triclinic ordered ScBr₀.₅Cl₂.₅ (P1, triclinic) was studied in rVV10, where its harmonic mean of the directional hole effective masses equals 1.646 m0, its Voigt–Reuss–Hill shear modulus equals 9.12 GPa, its Young's modulus (Voigt–Reuss–Hill average) equals 23.30 GPa, its largest normal-mode wavenumber at the simulation cell's Brillouin-zone center equals 335.6 cm-1, its mixing energy relative to ScBr₃ and ScCl₃ in the R-3 structure equals 2.136 meV atom⁻¹ and its Hill-averaged Poisson ratio equals 0.278.
Within r2SCAN+D3(BJ)-ATM, hexagonal ordered KSe₀.₅S₀.₅ (P6₃mc, hexagonal) ((0001) in-plane biaxial strain of +4.5%) is found to have a total (electronic + ionic) dielectric constant of 7.6.
Within PBEsol, trigonal Nb₂C (P-3m1, trigonal) is found to have a lowest Γ-point phonon frequency excluding acoustic modes (imaginary reported as negative) of 156.2 cm-1.
Experimentally, unstrained PbTe (Fm-3m) has a volume of 33.90 Å³/atom (diffraction). Within GFN1-xTB (tight binding), rocksalt PbTe (+3.6% [111] uniaxial strain) is found to have a volume of 30.3 Å³/atom.
Within LDA (VWN), cubic PdNiMg₂ (Fm-3m, cubic) is found to have an electronic density of states near the Fermi level (within about 0.2 eV) of 0.518 states/eV per atom and a Fermi velocity averaged over the Fermi surface of 5.845 10⁵ m/s.
trigonal ordered Hf₀.₅Ti₀.₅SeTe (P3m1, trigonal) was studied in HSE06+D3(BJ) (remark: without LO-TO splitting), where its highest-frequency Γ mode without LO–TO splitting equals 313 cm-1.
Within PBEsol, cubic CuAgSb (F-43m, cubic) ((001) in-plane biaxial strain of -1.5%) is found to have a lowest Γ-point phonon frequency excluding acoustic modes (imaginary reported as negative) of 105.8 cm-1.
Within optPBE-vdW, tetragonal CdFrICl₂ (P4/mmm, tetragonal) is found to have a B0 of 27 GPa.
orthorhombic ordered Cd₀.₅Mg₀.₅S (Pmn2₁, orthorhombic) was studied in PET-OMat-S (machine-learned potential), where its volume equals 24.6 Å³/atom.
orthorhombic ZrCd₂O₄ (Pbam, orthorhombic) (cell parameters taken from Ca₂ZrO₄) was studied in r2SCAN, where its lowest Γ-point phonon frequency excluding acoustic modes (imaginary reported as negative) equals 64.77 cm-1, its average ε∞ equals 4.863 and its mean long-wavelength refractive index equals 2.205.
Pt2Au3 (R-3m) (+2% biaxial strain in the (0001) plane) was studied in HSEsol (remark: doubtful), where its total energy per atom referenced to zero strain equals 13.06 meV atom⁻¹.
hexagonal PbAuPr (P6₃mc, hexagonal) was studied in PET-OMat-S (machine-learned potential), where its volume equals 27.1 Å³/atom.